vdW-DF3-opt2 gives LiMoO3 (R3c) a magnetization M of 0.00 μB/atom.

r2SCAN gives AuAl (I41/amd) a magnetization M of 0.00 μB/atom.

r2SCAN predicts that LiGdCl2 (P63/mmc) has a K0 of 43 GPa.

r2SCAN gives Cu2PtSi (Pmmn) a magnetization M of 0.00 μB/atom.

r2SCAN predicts that CaV4CoInSi (Pmma) has an enthalpy of formation of -0.39 eV per atom.

r²SCAN+DMFT at 600 K with a fixed double counting, paramagnetic gives Fe6ZnAlC2 (R-3m) (double counting: fixed, bands: r2scan, kelvin: 600) an Eg (DMFT, paramagnetic) of 0.0 eV, a maximum persistent local magnetic moment along one axis in the paramagnetic state (DMFT) of 0.90 μB and a maximum instantaneous local moment along a single axis (DMFT) of 1.92 μB.

r²SCAN+rVV10 gives Ti2O3(SO4) (C2/c) an enthalpy of formation of -2.59 eV per atom.

r2SCAN predicts that Fe2Rh3Si (R-3m) has a site magnetic moment (max.) of 3.24 μB, a net magnetization of 0.00 T, a modulus of the electron spin polarization P(EF) of 0.00 % and an energy advantage of parallel spin alignment over the best alternative arrangement of -5 meV per magnetic atom.

r²SCAN+rVV10 predicts that WSe3 (P1) has a volume of 22.7 Å3/atom.

r2SCAN predicts that HgCoS2 (R3m) has a calculated density of 6.19 g/cm³, an energy relative to the most stable decomposition products of 95 meV/atom and an E_coh per atom of 3.07 eV per atom.

r²SCAN+U+rVV10 gives VSiF7 (P-1) a volume of 14.0 Å3/atom.

r2SCAN gives the (112) surface of Nb4V12BeSiB8 (P4/mcc) a surface energy of 3.32 J/m2.

r2SCAN predicts that CaSc2O4 (Fd-3m) has a volume of 13.3 Å3/atom. Experimentally, CaSc2O4 (Pnma) has a volume of 11.80 Å³/atom (diffraction).

r2SCAN predicts that Pd4SnH2 (C2) has a K0 of 151 GPa.

r2SCAN predicts that RhVO4 (P-1) has an energy relative to the most stable decomposition products of 36 meV/atom.

r2SCAN gives Mg8Fe2O11 (P-3m1) a G of 71 GPa and an elastic modulus of 174 GPa.

r2SCAN predicts that Sr2CoSe4 (Pc) has a calculated density of 5.18 g/cm³, an energy relative to the most stable decomposition products of 208 meV/atom, an E_coh per atom of 3.93 eV per atom and a D(EF) of 0.27 per eV per atom.

r²SCAN+rVV10 predicts that K12BiInSn4O18 (Cm) has a magnetization M of 0.00 μB/atom.

r2SCAN predicts that Rb2Ba2OTe2 (I4/mmm) has a G of 13 GPa and an elastic modulus of 33 GPa.

r²SCAN+rVV10 predicts that Si3BP5 (P222) has a volume of 16.8 Å3/atom.

r²SCAN+rVV10 predicts that In2SnO5 (Cc) has an enthalpy of formation of -1.87 eV per atom.

r2SCAN gives Be2CO4 (I-42d) a calculated density of 3.24 g/cm³, an energy relative to the most stable decomposition products of 249 meV/atom and an E_coh per atom of 5.87 eV per atom.

r2SCAN gives Ti2Ga3 (P4/m) (no spin) an enthalpy of formation of -0.51 eV per atom.

r²SCAN+rVV10 predicts that ScZrS2 (P63/mmc) has a V_avg (vs. Li, lower cutoff 0.05 V) of 0.24 V, a specific capacity for lithium down to 0.05 V of 535 mAh/g and a relative volume change upon reaction with lithium down to 0.05 V of 95 %.